Computed values

W, dilute Pd impurity by r2SCAN -> ΔH_sol(Pd on W site) 1.49 eV, ΔH_sol(Pd on W site) at saturation 1.61 eV, change in supercell volume on replacing one tungsten atom with palladium -0.6 Å^3, Pd_W–vacancy binding energy 0.63 eV
CdGaSbTe (space group I212121, #24) by r²SCAN+rVV10 -> magnetization M 0.00 μ_B/atom
Ta2Co3Si(10-12) slab (space group P63/mmc, #194) by r2SCAN -> surface energy σ 2.91 J m⁻²
Hf12Zn12N4Cl (space group R3m, #160), no spin by r2SCAN -> density 11.29 g/cm3, cohesion energy 4.71 eV atom⁻¹, density of states at the Fermi level 0.471 per eV per atom
La5RhGa2 (space group Pbam, #55) by r2SCAN -> magnetization M 0.00 μ_B/atom
ScGa(BO3)2 (space group R-3, #148) by r2SCAN -> ε_s 11.7
CaAl3 (space group P63/mmc) by r2SCAN -> spin polarization P of the electric current (P < 0 for minority spin) 0.00 %, minimum plasma frequency over all directions 4.07 eV, largest principal value of the plasma frequency tensor 4.48 eV, bulk resistivity times mean free path, ρ_0λ 16.5 10⁻¹⁶ Ω m², product of bulk resistivity and mean free path along the most favourable axis 15.7 10⁻¹⁶ Ω m², ρλ along the worst axis 16.9 10⁻¹⁶ Ω m²
BaGaN (space group Cmcm) by r²SCANh -> formation enthalpy -0.62 eV atom⁻¹
beta-HfMo2O8 by r²SCAN+rVV10 -> magnetization M 0.00 μ_B/atom
MgNiSi2(11-2) slab (space group P21/m, #11), sites: 1 by RPA, on RPBE's structures -> adsorption energy ΔE_ads of H at the random-phase approximation (RPA) level -0.42 eV
BiScS2(30-1) slab (space group C2/c, #15) by r²SCAN+rVV10 -> work function Φ 4.71 eV
TlGaF6 (space group R-3, #148) by r²SCAN+rVV10 (remark: or more) -> minimum energy separation to the next conduction band for states near the CBM 5.00 eV, vertical energy gap from the conduction band edge to the next band up 5.00 eV
Ba3V2O7 (space group I4/mmm, #139) by HSE06 -> calculated minimum direct band gap 1.80 eV
Tl2SnAs2O6 (space group P-3m1, #164) by HSE06 -> calculated E_gap 3.39 eV
Ti6ZnSn (space group P-6m2, #187) by r2SCAN -> magnetization M 0.01 μ_B/atom
VPd6Au (space group P4/mmm, #123) by r2SCAN -> formation enthalpy -0.20 eV atom⁻¹
Hf4O(001) slab (space group P2/m, #10) by r²SCAN+rVV10 -> work function Φ 4.16 eV
Cd4ZnTe5 (space group R3m) by r2SCAN -> magnetization M 0.00 μ_B/atom
CeNi2Si2 (space group I4/mmm, #139) by r2SCAN -> volume per atom 15.4 Å3/atom [experimental value: volume 15.60 Å³/atom (diffraction)]
Zr4Zn2O (space group C2/m, #12) by r2SCAN -> K_0 131 GPa
NdPtSb (space group P63mc, #186) by r2SCAN -> K_0 96 GPa
NaAg2CuTe2 (space group C2/m, #12) by r2SCAN -> density 6.18 g/cm3, energy above the lowest-energy combination of other phases 34 meV atom⁻¹, cohesion energy 2.88 eV atom⁻¹
Ti3Al2 (space group R-3m, #166) by r2SCAN -> magnetization M 0.30 μ_B/atom
CoNb8Mo3O32 (space group P1, #1) by HSE06 -> calculated E_gap 1.97 eV
TbAlSi2O7 (space group P21/c, #14) by r²SCAN+rVV10 -> G-modulus 88 GPa, elastic modulus 226 GPa
RuGa2 (space group Fddd, #70) by evGW0 from r²SCAN -> smallest direct gap from eigenvalue self-consistent GW0 1.39 eV
AgZn2BO4 (space group Pmn21) by r²SCAN+rVV10 -> formation enthalpy -1.68 eV atom⁻¹
AgTaWO6 (space group R3) by r²SCAN+U -> G-modulus 29 GPa, elastic modulus 82 GPa
Ag8Mg16Al7SbTe32 (space group I-42m) by HSEsol -> bandgap calculated with spin–orbit coupling (SOC) 1.67 eV, density 4.60 g/cm3, energy above the lowest-energy combination of other phases 21 meV atom⁻¹
Cs8Cd8In7TiF48 (space group P-1, #2) by r2SCAN (remark: the magnetic order is undecided) -> largest local moment 0.70 μB, volume magnetization μ_0M 0.01 T, ferromagnetic stabilization energy relative to the lowest competing magnetic order 0.0 meV per magnetic atom
Ge3Te4(01-15) slab (space group R-3m, #166) by r²SCAN+rVV10 -> surface energy σ 0.36 J m⁻²
Mn5Ge (space group P21/m, #11) by r2SCAN -> formation enthalpy -0.07 eV atom⁻¹